DFT results

TiCrCo4 in F-43m, -1.5% biaxial strain in the (001) plane / DFT-PBEsol / magnetization M: 1.1 μB/atom
hexagonal cadmium telluride / SevenNet-0+D3(BJ) (machine-learned potential) / volume per atom: 35 A^3/atom; vs experimental value: CdTe (F-43m): volume 34.01 Å³/atom (diffraction)